First-principles data

Ba2LiAgP2 (C2/m) by PBEsol -> average volume per atom 24.8 A^3/atom
silicon ditelluride (SiTe2) (I-42d) by r²SCAN -> average volume per atom 34.6 A^3/atom
ordered In0.8Al0.2Sb (R3m) by r²SCAN+rVV10+SOC -> average volume per atom 33.5 A^3/atom
CsIrS2 (P-3m1) by MS1 -> average volume per atom 22.9 A^3/atom
Cs2KNa3F6 (C2) by PBEsol -> average volume per atom 18.6 A^3/atom
ZrMo2O8 (Pmn21), -0.8% biaxial strain in the (001) plane by MACE-MPA-0 (machine-learned potential) -> average volume per atom 20.1 A^3/atom [measured: unstrained ZrMo2O8 (Pmn21): volume 17.87 Å³/atom (diffraction)]
SrAu4ZnIn (I-4m2) by PBEsol -> average volume per atom 19.7 A^3/atom
LaTiPd2 (P4/mmm) by PBEsol -> average volume per atom 18.9 A^3/atom
MoWGe2Si2 (Cmmm) by PET-OMAD-S (machine-learned potential) -> average volume per atom 14.1 A^3/atom
Sn7Ge3PbSi (P3m1), at 1.5 GPa by HSE06 -> average volume per atom 30.2 A^3/atom
Ir4Ni2AlIn5 (I4/mmm) by PBEsol -> average volume per atom 15.5 A^3/atom
ordered Ti0.5Hf0.5N (R-3m) by LDA -> average volume per atom 10.2 A^3/atom
MoTe3S8 (R-3m) by r²SCAN+rVV10 -> average volume per atom 23.6 A^3/atom
YRhAuIn (Pmmm) by rev-vdW-DF2 -> average volume per atom 19.6 A^3/atom
CaNbO3 (R3c) by MACE-MPA-0 (machine-learned potential) -> average volume per atom 12.8 A^3/atom
Ti4MoCo3 (P4/mmm) by PBEsol -> average volume per atom 13.3 A^3/atom
ordered CdTe0.25Se0.75 (Pm-3m) by AM05 -> average volume per atom 23.6 A^3/atom
NaMgTlF4 (I4mm) by r²SCAN -> average volume per atom 15.1 A^3/atom
RuNiRh (I4mm) by SevenNet-0 (machine-learned potential) -> average volume per atom 12.9 A^3/atom
LiAgS (F-43m) by r²SCAN -> average volume per atom 17.9 A^3/atom
Cu5Ge (R32) by r²SCAN+SOC -> average volume per atom 12.0 A^3/atom
TaPd2 (Cmcm) by r²SCAN (remark: doubtful) -> average volume per atom 15.8 A^3/atom [measured: TaPd2 (Immm): volume 15.36 Å³/atom (diffraction)]
RuAl2 (I4/mmm) by LDA -> average volume per atom 13.4 A^3/atom
Hg3ZnS3Te (R3m) by LDA -> average volume per atom 25.2 A^3/atom
Ru5Rh (P-62m) by r²SCAN -> average volume per atom 13.5 A^3/atom
Rb2SrO2 (P-3m1) by PBEsol -> average volume per atom 25.2 A^3/atom
MgSc2Ir (Fm-3m) by PET-OMAD-S (machine-learned potential) -> average volume per atom 17.9 A^3/atom
SrCa2LaIr (P4/mmm) by HISS -> average volume per atom 37.6 A^3/atom
MgHg3SeTe3 (R3m), +0.8% biaxial strain in the (0001) plane by PET-OMat-S (machine-learned potential) -> average volume per atom 35.1 A^3/atom
SrPdSb (P-6m2) by TM -> average volume per atom 26.3 A^3/atom
BaAg2TiF8 (P2/m), +0.75% biaxial strain in the (100) plane by PET-MAD-S 1.6 (machine-learned potential) -> average volume per atom 16.0 A^3/atom
PbGe2Te3 (Cm) by rev-vdW-DF2 -> average volume per atom 31.9 A^3/atom